First-principles data

Task: estimate the PET-OMAD-S (machine-learned potential) result for CuAu-ordered Ga<sub>2</sub>SbAs.
Answer: volume per atom 25.5 Å³/atom

Task: estimate the PET-OMat-S (machine-learned potential) result for hcp ruthenium.
Answer: volume per atom 13.8 Å³/atom
When it is measured, the volume is 13.55 Å³/atom (diffraction).

Q: What does r2SCAN+D3(BJ) give for orthorhombic InAl<sub>2</sub>N<sub>3</sub> [Cmc2<sub>1</sub>]?
A: The volume per atom is 11.8 Å³/atom.

Q: What does non-SCC DFTB (tight binding) give for SiO2 [Pna21]?
A: The volume per atom is 13.9 Å³/atom.
When SiO2 (P3121) is measured, the volume is 12.56 Å³/atom (diffraction).

Q: What does GGA-PBE give for orthorhombic Ru<sub>2</sub>PAs [Pmc2<sub>1</sub>]?
A: The volume per atom is 14.7 Å³/atom.

Task: estimate the DFT-LDA result for monoclinic Sn<sub>2</sub>Ge<sub>2</sub>Se<sub>2</sub>STe [Pm].
Answer: volume per atom 24.4 Å³/atom

Q: What does PET-OMat-S (machine-learned potential) give for tetragonal LaCuCoGe<sub>2</sub> [I-4m2]?
A: The volume per atom is 17.9 Å³/atom.

Task: estimate the r²SCAN result for ilmenite silver bismuthate.
Answer: volume per atom 14.7 Å³/atom
Measurements on AgBiO3 (R-3) find a volume of 14.81 Å³/atom (diffraction).

Q: What does GGA-PBE give for CoAuSi2 [Pmn21]?
A: The volume per atom is 14.3 Å³/atom.

Q: What does SevenNet-l3i5 (machine-learned potential) give for trigonal K<sub>3</sub>S<sub>2</sub>O [P3]?
A: The volume per atom is 27.0 Å³/atom.

Q: What does GGA-PBEsol give for InAlAsSb [P3m1]?
A: The volume per atom is 28.6 Å³/atom.

Task: estimate the GGA-PBEsol result for cubic VNiSi [F-43m].
Answer: volume per atom 13.3 Å³/atom

Task: estimate the GGA-PBE result for orthorhombic Al<sub>3</sub>N<sub>2</sub>P [Imm2].
Answer: volume per atom 13.3 Å³/atom

Q: What does Stillinger-Weber (force field) give for trigonal Hg<sub>2</sub>SSe [P3m1]?
A: The volume per atom is 26.6 Å³/atom.

Task: estimate the SevenNet-0 (machine-learned potential) result for orthorhombic Ti<sub>2</sub>CN [Pmmn].
Answer: volume per atom 9.9 Å³/atom

Task: estimate the GGA-PBEsol result for MoWO6 [Amm2].
Answer: volume per atom 14.0 Å³/atom

Q: What does DFT-LDA give for orthorhombic WMoN<sub>2</sub> [Pnnm]?
A: The volume per atom is 9.7 Å³/atom.

Task: estimate the PET-OMAD-S (machine-learned potential) result for Ga2AlP2As [P3m1].
Answer: volume per atom 21.0 Å³/atom

Q: What does GGA-PBEsol give for monoclinic VNbO<sub>5</sub> [Pm]?
A: The volume per atom is 12.2 Å³/atom.

Task: estimate the GGA-PBEsol result for ScAlO3 [C2/m].
Answer: volume per atom 11.2 Å³/atom
When ScAlO3 (Pnma) is measured, the volume is 9.30 Å³/atom (293 K, diffraction).

Task: estimate the r²SCAN result for In4AsP3 [P-43m].
Answer: volume per atom 26.4 Å³/atom

Task: estimate the MACE-MPA-0 (machine-learned potential) result for orthorhombic Pb<sub>4</sub>SnS<sub>5</sub> [Immm].
Answer: volume per atom 26.8 Å³/atom

Task: estimate the r²SCAN result for hexagonal Si<sub>3</sub>As<sub>3</sub>N [P6<sub>3</sub>/m].
Answer: volume per atom 20.3 Å³/atom

Task: estimate the GFN1-xTB (tight binding) result for orthorhombic Al<sub>3</sub>P<sub>2</sub>As [Imm2].
Answer: volume per atom 21.4 Å³/atom